DFT results

DFT-PBEsol gives HfTiSi2S8 (space group I-4m2) a volume per atom of 19.7 Å^3/atom.
hybrid DFT (HSE06) gives Pb4CGe3 (space group P3m1) a volume per atom of 27.7 Å^3/atom.
r²SCAN+D3(BJ) predicts that GaBNAs (space group P-6m2) (+1% biaxial strain in the (0001) plane) has a volume per atom of 16.4 Å^3/atom.
PET-OMAD-S (machine-learned potential) predicts that Ge8Si7C (space group R3m) has a volume per atom of 20.1 Å^3/atom.
vdW-DF-cx predicts that W3V2 (space group R-3m) has a volume per atom of 14.8 Å^3/atom.
optB86b-vdW gives Pt2Ta (space group I4/mmm) a volume per atom of 16.2 Å^3/atom. As measured, Pt2Ta (Cmcm) has a volume of 15.90 Å³/atom (diffraction).
DFT-PBEsol gives NiAu5Sn6 (space group R-3) a volume per atom of 21.5 Å^3/atom.
HSEsol predicts that CuAl2-type iron digermanide (+2.4% biaxial strain in the (110) plane) has a volume per atom of 14.9 Å^3/atom.
vdW-DF predicts that hafnium disulphide (HfS2) (space group R-3m) has a volume per atom of 24.6 Å^3/atom.
DFT (LDA) gives Mo5Nb2Ta (space group I4/mmm) (-1.5% biaxial strain in the (001) plane) a volume per atom of 15.4 Å^3/atom.
PET-OMat-S+D3(BJ) (machine-learned potential) gives MoW2S6 (space group Cm) a volume per atom of 17.6 Å^3/atom.
DFT (r2SCAN) predicts that AgAuTi4 (space group P4/mmm) has a volume per atom of 17.0 Å^3/atom.
MACE-MPA-0 (machine-learned potential) predicts that PdBaO3 (space group C2/m) has a volume per atom of 15.6 Å^3/atom.
DFT-PBEsol predicts that LiNbO3-type ZnGeO3 (space group R3c) has a volume per atom of 9.6 Å^3/atom.
HSE12 predicts that Sn2Cu2Ni (space group P-6m2) has a volume per atom of 16.3 Å^3/atom.
SevenNet-l3i5 (machine-learned potential) predicts that AlPd2Sr (space group P6_3/mmc) has a volume per atom of 22.2 Å^3/atom.